Simulation summary

revTPSS run on rocksalt dysprosium arsenide finished: E_form = -1.64 eV atom⁻¹; vs expt.: formation enthalpy = -78.1 kcal/mol, or -1.69 eV/atom (NaCl structure)
LAK run on tetragonal MnGeP2 (manganese germanium diphosphide) (space group I-42d, no. 122) finished: E_form = -0.32 eV atom⁻¹
optB86b-vdW run on tetragonal silver indium sulfide finished: E_form = -0.43 eV atom⁻¹
DFT-LDA run on cubic HfRh (space group Pm-3m, no. 221) finished: E_form = -0.82 eV atom⁻¹; vs expt.: formation enthalpy = -0.9929 eV/atom (experimental value quoted from Topor and Kleppa)
vdW-DF3-opt2 run on CsCl-type TiFe finished: E_form = -0.47 eV atom⁻¹; vs expt.: formation enthalpy = -45 kJ/mol (298 K, solution calorimetry in liquid Al)
vdW-DF2 run on cesium silver bismuth bromide double perovskite finished: E_form = -1.22 eV atom⁻¹
r²SCAN run on Ti2GaN (space group P63/mmc) finished: E_form = -1.33 eV atom⁻¹
PBE0 run on LiSn2As2 (space group R-3m) finished: E_form = -0.25 eV atom⁻¹